Computed values

When ZrPtSi2 (space group Pmn21) (+1.2% biaxial strain in the (001) plane) is calculated with PBEsol, the longest Si–neighbour distance in the first coordination sphere is 2.931 Å and the out-of-plane strain normal to (001) is -1.051 %. When HfTi5N6 (space group P-1) (-2.4% biaxial strain in the (100) plane) is calculated with PBE (remark: doubtful: it relaxed to a cell whose proportions differ from the given one's by over 8%), the volume is 9.6 Å³/atom. When niobium phosphide (space group #109) ((100) biaxial strain, ε = -4.5%) is calculated with PET-MAD-S 1.6+D3(BJ) (machine-learned potential) (remark: without LO-TO splitting), the highest phonon wavenumber at q = 0 (without LO–TO splitting) is 417 cm-1. In the lab, unstrained NbP (non-centrosymmetric body-centred tetragonal (NbAs type), I41md) shows a highest zone-centre phonon of 389.2 cm⁻¹ (single crystal, 300 K, polarized micro-Raman). We ran LDA on kappa-Fe3AlC (space group Pm-3m) and found that its N(E) within ~0.2 eV of EF is 1.178 states/eV per atom, its spin polarisation of the electronic states near the Fermi level is -43.26 % and its maximum atom-resolved spin moment is 0.471 Bohr magnetons. We ran GW (G0W0@PBE) on Al4As3Sb (space group #8) and found that its calculated energy gap is 1.65 eV. When ScZnGe (space group #189) is calculated with PBEsol, the E_f is -0.57 eV/atom. We ran PBEsol on a 2D form of SbGaSe2Te (remark: doubtful: the gap is so narrow that the bands may be crossed or inverted) and found that its calculated direct band gap is 0.945 eV. When lutetium niobate (space group #141) is calculated with r2SCAN+rVV10, the orientationally averaged effective hole mass (harmonic average) is 1.387 m0.